When HfSn3S7Se in P3m1, No. 156 (under 1.5 GPa pressure) is calculated with PBE+D3(BJ), the lattice constant a is 3.648 Å, the lattice constant c is 22.63 Å, the density is 5.336 g/cm³, the mean distance to the nearest neighbour is 2.574 Å, the shortest distance from Sn to its first shell of neighbours is 2.571 Å and the longest distance from Sn to its first shell of neighbours is 2.671 Å.

When ZrTa4C5 in R-3m, No. 166 (-3% biaxial strain parallel to (0001)) is calculated with DFT (PBE), the lattice constant a is 3.099 Å, the lattice constant c is 40.02 Å, the density is 13.10 g/cm³, the mean distance to the nearest neighbour is 2.219 Å, the shortest distance from Zr to its first shell of neighbours is 2.299 Å and the longest distance from Zr to its first shell of neighbours is 2.299 Å.

We ran DFT (PBE) on BaMnSb2 in I4/mmm (+0.5% biaxial strain in the (001) plane) and found that its lattice constant a is 4.482 Å, its lattice constant c is 24.44 Å, its density is 5.897 g/cm³, its mean distance to the nearest neighbour is 3.057 Å, its shortest distance from Sb to its first shell of neighbours is 2.739 Å and its longest distance from Sb to its first shell of neighbours is 3.169 Å. Measurements on unstrained BaMnSb2 (I4/mmm) find a = 4.53, c = 24.34 Å (diffraction).

We ran DFT (PBE) on LiBiGe2O6 in P4/mmm, No. 123 (under 12 GPa pressure) and found that its lattice constant a is 3.699 Å, its lattice constant c is 7.522 Å, its density is 7.378 g/cm³, its mean distance to the nearest neighbour is 1.995 Å, its shortest distance from Ge to its first shell of neighbours is 1.782 Å and its longest distance from Ge to its first shell of neighbours is 1.979 Å.

We ran DFT (PBEsol) on Ga6AlP3As4 in R3m (+1% biaxial strain in the (0001) plane) and found that its lattice constant a is 3.975 Å, its lattice constant c is 67.22 Å, its density is 4.537 g/cm³, its mean distance to the nearest neighbour is 2.404 Å, its shortest distance from Ga to its first shell of neighbours is 2.357 Å and its longest distance from Ga to its first shell of neighbours is 2.451 Å.

We ran DFT (PBE) on In2GaAlO6 in R3, No. 146 (uniaxial strain ε = +1.5% along [0001]) and found that its lattice constant a is 5.214 Å, its lattice constant c is 14.44 Å, its density is 6.186 g/cm³, its mean distance to the nearest neighbour is 1.987 Å, its shortest distance from In to its first shell of neighbours is 2.129 Å and its longest distance from In to its first shell of neighbours is 2.334 Å.

When CoCuSi2 in Pmc21, No. 26 (+2.25% biaxial strain parallel to (001)) is calculated with DFT (PBEsol), the lattice constant a is 3.398 Å, the lattice constant b is 5.784 Å, the lattice constant c is 5.070 Å, the density is 5.955 g/cm³, the mean distance to the nearest neighbour is 2.288 Å and the shortest distance from Co to its first shell of neighbours is 2.251 Å.

When InN (uniaxial strain ε = -1% along [0001]) is calculated with DFT (PBEsol), the lattice constant a is 3.542 Å, the lattice constant c is 5.650 Å, the density is 6.971 g/cm³, the mean distance to the nearest neighbour is 2.151 Å, the shortest distance from N to its first shell of neighbours is 2.151 Å and the longest distance from N to its first shell of neighbours is 2.157 Å. As measured, unstrained InN (P63mc) has a = 3.545 Å (300 K) and a density of 6.81 g/cm³ (298 K).

When WMo in Pmm2, No. 25 (uniaxial strain ε = -1.2% along [010]) is calculated with DFT (PBEsol), the lattice constant a is 4.468 Å, the lattice constant b is 4.392 Å, the lattice constant c is 6.296 Å, the density is 15.04 g/cm³, the mean distance to the nearest neighbour is 2.701 Å and the shortest distance from W to its first shell of neighbours is 2.699 Å.

We ran DFT (PBEsol) on Li2BiNbS6 in R-3, No. 148 and found that its lattice constant a is 6.297 Å, its lattice constant c is 17.92 Å, its density is 4.114 g/cm³ and its mean distance to the nearest neighbour is 2.449 Å.

We ran DFT (PBE) on YGa4AlN6 in Cm, No. 8 and found that its lattice constant a is 5.737 Å, its lattice constant b is 9.928 Å, its lattice constant c is 5.267 Å, its density is 5.302 g/cm³, its mean distance to the nearest neighbour is 1.957 Å and its β of the conventional cell is 90.15 °.

We ran DFT (PBE) on TiNbVN3 in Imm2, No. 44 (uniaxial strain ε = -1.5% along [100]) and found that its lattice constant a is 2.960 Å, its lattice constant b is 4.292 Å, its lattice constant c is 9.173 Å, its density is 6.662 g/cm³, its mean distance to the nearest neighbour is 2.093 Å and its shortest distance from Nb to its first shell of neighbours is 2.147 Å.

When HfSnTe4 in I-4 is calculated with DFT (PBE), the lattice constant a is 6.483 Å, the lattice constant c is 11.68 Å, the density is 5.463 g/cm³, the mean distance to the nearest neighbour is 2.760 Å, the shortest distance from Te to its first shell of neighbours is 2.750 Å and the longest distance from Te to its first shell of neighbours is 2.810 Å.

We ran DFT (PBEsol) on Mn6GaAl in Cmmm and found that its lattice constant a is 5.271 Å, its lattice constant b is 6.875 Å, its lattice constant c is 5.272 Å, its density is 7.411 g/cm³, its mean distance to the nearest neighbour is 2.535 Å and its shortest distance from Ga to its first shell of neighbours is 2.534 Å.

We ran DFT (PBEsol) on spinel Na2WO4 (uniaxial strain ε = -3% along [111]) and found that its lattice constant a is 9.076 Å, its density is 5.226 g/cm³, its mean distance to the nearest neighbour is 1.947 Å, its shortest distance from W to its first shell of neighbours is 1.785 Å, its longest distance from W to its first shell of neighbours is 1.787 Å and its mean transverse strain is 0.923 %. In experiments on unstrained Na2WO4 (spinel, Fd-3m), a = 9.13 Å (298 K).

We ran DFT (PBE) on GaAlN2 in Cm (+2% biaxial strain in the (010) plane) and found that its lattice constant a is 11.89 Å, its lattice constant b is 3.140 Å, its lattice constant c is 5.600 Å, its density is 4.494 g/cm³, its mean distance to the nearest neighbour is 1.935 Å and its shortest distance from Ga to its first shell of neighbours is 1.967 Å.